First-principles data

At the DFT-PBEsol level, Zn5Ga (P-62m, no. 189) shows a net magnetic moment of 0.00 μB per atom. Measurements on Mg2SiO4 (forsterite, Pnma) find a thermal conductivity of 5.1 W/(m K) (average value). According to DFT-r2SCAN, spinel Mg2SiO4 (temperature: 300) has a lattice thermal conductivity in its best direction at 300 K by the Boltzmann equation in r2SCAN of 33.36 W/(m K), a mean lattice thermal conductivity with one isotope of each element at 300 K by the Boltzmann equation in r2SCAN of 34.63 W/(m K), a share of the heat-carrying phonons' scattering that is by four-phonon collisions at 300 K by the Boltzmann equation in r2SCAN of 3.4 %, a free path beyond which half of the heat is carried at 300 K by the Boltzmann equation in r2SCAN of 61.9 nm, a lattice thermal conductivity along a at 300 K by the Boltzmann equation in r2SCAN of 33.36 W/(m K) and a lattice thermal conductivity along b at 300 K by the Boltzmann equation in r2SCAN of 33.36 W/(m K). At the r2SCANh level, RbSr10SnSb9 (Iba2, no. 45) shows a net magnetic moment of 0.00 μB per atom. At the DFT-HSE06 level, Ca2MgS3 (P-3m1) shows a formation energy of -2.05 eV per atom. According to HSE06 with independent particles, Nd2SnS4 (I-42d, no. 122) (wavelength: 193) has an absorption coefficient at 193 nm on HSE06's bands of 150.84 per μm and an electronic permittivity by independent particles on HSE06's bands of 8.57. According to DFT-r2SCAN, Ba2Sc2O5 (P4/mmm) has a highest zone-centre line's slope with pressure of 7.14 cm⁻¹ per GPa, a highest zone-centre line's Grüneisen parameter of 1.11, a slope with pressure of the highest Raman-active line of 1.96 cm⁻¹ per GPa, a least Grüneisen parameter of a zone-centre line above 50 cm⁻¹ of -0.09, a bulk modulus under hydrostatic pressure of 114 GPa and a highest vibration at Γ, without the longitudinal shift of 739 cm⁻¹. At the r2SCAN+rVV10 level, Ra3Sn2O5S2 (I4/mmm, no. 139) shows an electrons' distance to the next band at their edge of 2.27 eV, a holes' least distance to the next band, among the states near their edge of 0.00 eV, a hole mass in the lightest direction of 0.64 mₑ, a hole mass in the heaviest direction of 40.36 mₑ, a distance from the holes' edge to the other spin's of 0.00 eV and a holes' distance to the next band at their edge of 0.01 eV. According to DFT (LDA), BaMgZnGa2N4 (P2/m, no. 10) has a volume of 12.7 Å³ per atom. According to DFT-r2SCAN, Sr2Al (C2/m, no. 12) has a density of 2.65 g/cm³, an energy above competing phases of 21 meV/atom, a cohesive energy of 2.55 eV/atom and a states at Fermi level of 0.76 per eV per atom. At the DFT-r2SCAN level, Ir2B3 (P6_3/mmc, no. 194) shows a bulk modulus of 301 GPa. At the DFT-r2SCAN level, AlGe (Pmma, no. 51) shows a density of 4.19 g/cm³, an energy above competing phases of 84 meV/atom, a cohesive energy of 3.65 eV/atom and a states at Fermi level of 0.25 per eV per atom. As measured, GeSe (Pnma) has a formation enthalpy of -50.3 kJ/mol (298.15 K, fluorine combustion calorimetry). At the r2SCAN+rVV10 level, GeSe (Pnnm) shows a formation energy of -0.20 eV per atom. Experiment gives CuCrO2 (R-3m) a volume of 10.91 Å³/atom (diffraction). According to DFT-r2SCAN, CuCrO2 (R-3m, no. 166) has a volume of 10.8 Å³ per atom. At the r2SCAN+rVV10 level, KGeSb (R-3m) shows a net magnetic moment of 0.00 μB per atom. At the DFT-r2SCAN level, MgNi3O4 (Pm-3m, no. 221) shows a calculated least direct gap of 2.53 eV. According to DFT-r2SCAN, GaGe3Si4 (Pmm2) has a shear modulus of 44 GPa and a Young's modulus of 112 GPa. At the DFT-r2SCAN level, In3AsS2 (Immm, no. 71) shows a root-mean-square Fermi velocity of 9.55 10⁵ m/s, a plasma frequency along a of 4.67 eV, a plasma frequency along b of 6.38 eV and a plasma frequency along c of 4.40 eV. At the r2SCAN+rVV10 level, Cd4Te3S (Pmm2) shows a calculated band gap of 0.93 eV. At the r2SCAN+rVV10 level, defect chalcopyrite HgGa2S4(101) surface shows a surface energy of 0.59 J/m². When WSi2 (I4/mmm) is measured, the bulk modulus is 222 GPa. At the r2SCAN+D4 level, WSi2 (P63/mmc) shows a bulk modulus of 187 GPa. At the DFT-r2SCAN level, ScTa4C4 (I4/m, no. 87) shows a logarithmic mean energy of the phonons that couple in r2SCAN of 29.0 meV and a product of λ and the phonons' mean square energy in r2SCAN of 434 meV². According to the Boltzmann equation for a metal (on r2SCAN's electron-phonon coupling, with PBEsol's spin-orbit correction), Y5Sb4Se (I4/m, no. 87) (spin-orbit: if heavy) has a phonon-limited resistivity at 300 K of 22.15 μΩ cm, a phonon-limited resistivity at 300 K along the best direction in r2SCAN, with any correction for spin-orbit coupling of 22.10 μΩ cm, a ratio of the highest to the lowest resistivity by direction in r2SCAN, with any correction for spin-orbit coupling of 1.00, a mean free path of electrons at 300 K in r2SCAN, with any correction for spin-orbit coupling of 15.7 nm, a Drude lifetime of the electrons at 300 K in r2SCAN, with any correction for spin-orbit coupling of 21.2 fs and a resistivity at 300 K of a square wire 8 nm wide in r2SCAN, with any correction for spin-orbit coupling of 46.2 μΩ cm. According to DFT-r2SCAN, Fe5IrB2(111) surface (Amm2, no. 38) has a surface energy of 2.46 J/m². According to DFT-r2SCAN, RbTaVO5F (Cc, no. 9) (no spin) has a volume of 15.4 Å³ per atom.